Simulation summary

Compound; Space group; Case; measured; Theory; Remark; Result
brownmillerite Sr2In2O5; Ima2; -1.6% uniaxial strain along [100]; -; HSE06 hybrid DFT; -; computed E_g (direct) 2.373 eV
NaH2N; P2_1/m, no. 11; -; -; r2SCAN meta-GGA; -; computed E_g (direct) 2.687 eV
LuBr2Cl; P1, no. 1; -; -; HSE06 hybrid DFT; -; computed E_g (direct) 5.619 eV
TeO2; C2; at 1.5 GPa; TeO2 (alpha-TeO2 (paratellurite), P41212) at ambient pressure: smallest direct gap 3.79 eV (powder, diffuse reflectance spectroscopy); DD-r2SCANH; -; computed E_g (direct) 4.381 eV
beta-HgS; F-43m; +1% uniaxial strain along [001], other dimensions held; HgS (F-43m): optical gap 0.54 eV (film, absorption edge from transmission and reflection); HSEsol; -; "computed E_g (direct) 0.311 eV; E(ε) − E(0) 0.669 meV/atom; longitudinal stress in uniaxial tension (+) or compression (−) 0.884 GPa"
ScLiTe2; R3m, no. 160; -; -; B1WC; -; computed E_g (direct) 2.072 eV
ordered In0.5Al0.5Sb; P3m1, no. 156; (0001) in-plane biaxial strain of -1.5%; -; evGW0@r2SCAN; -; computed E_g (direct) 1.274 eV
Ba4Cl3FAt4; I-42m; -; -; HSE06+D3; -; computed E_g (direct) 4.280 eV
ScInW2O8; P-3m1, no. 164; pressure: 8 GPa; -; HSE06 hybrid DFT; -; computed E_g (direct) 3.263 eV
Fr5CuO2Se; P4/mmm, no. 123; in the Fr5CuO2Po lattice; -; optPBE-vdW; doubtful: the gap is so narrow that the bands may be crossed or inverted; computed E_g (direct) 0.136 eV
KTaF6; P4_2/mcm, no. 132; -; -; HSE06 hybrid DFT; -; computed E_g (direct) 8.562 eV
Sc2InN3; Immm, no. 71; -; -; HSEsol; -; computed E_g (direct) 2.817 eV
SrPbF6; R-3, no. 148; in the SrSnF6 lattice; -; r2SCAN meta-GGA; -; computed E_g (direct) 4.694 eV
SrMg2AsBi; P3m1, no. 156; in the CaMg2AsBi lattice; -; HSE06 hybrid DFT; -; computed E_g (direct) 1.392 eV
AgIn3Sb2Te2; P-4m2; -; -; r2SCAN0; -; computed E_g (direct) 1.292 eV
CdCN2; R-3m, no. 166; ε_[11-20] = +0.75%, uniaxial; -; HISS; -; computed E_g (direct) 4.310 eV
CaLa2TiO6; R3, no. 146; -; -; PBEsol+U; -; computed E_g (direct) 3.827 eV
BaV2PdO8; P-3; -2% biaxial strain in the (11-20) plane; -; HSE06 hybrid DFT; -; computed E_g (direct) 3.426 eV
ordered KBa0.5Sr0.5I3; R3, no. 146; (0001) in-plane biaxial strain of -1.5%; -; WC; -; computed E_g (direct) 4.098 eV
Tl2HSCl; P4mm; -; -; r2SCAN meta-GGA; -; computed E_g (direct) 1.765 eV
AuInS2; R-3m; +2% uniaxial strain along [0001], other dimensions held; -; HSE06 hybrid DFT; -; computed E_g (direct) 1.798 eV
KRhSe2; R3m, no. 160; ε_biax = +3% in the (0001) plane, all other strains zero; -; HSE12; -; "computed E_g (direct) 2.071 eV; E(ε) − E(0) 20.31 meV/atom; average in-plane stress (tensile positive) 4.476 GPa"
ScHfTaO6; P4_2nm, no. 102; -; -; HSE06 hybrid DFT; -; computed E_g (direct) 5.145 eV
CsAlC2O6; R-3, no. 148; -; -; HSE06 hybrid DFT; -; computed E_g (direct) 6.723 eV